Calculated properties

Within B3LYP, BiTeCl in P6$_{3}$mc is found to have a calculated minimum vertical gap between the valence and conduction bands of 2.61 eV. Measurements on it find a band gap of 0.7 eV (polar hexagonal layered, optical spectroscopy).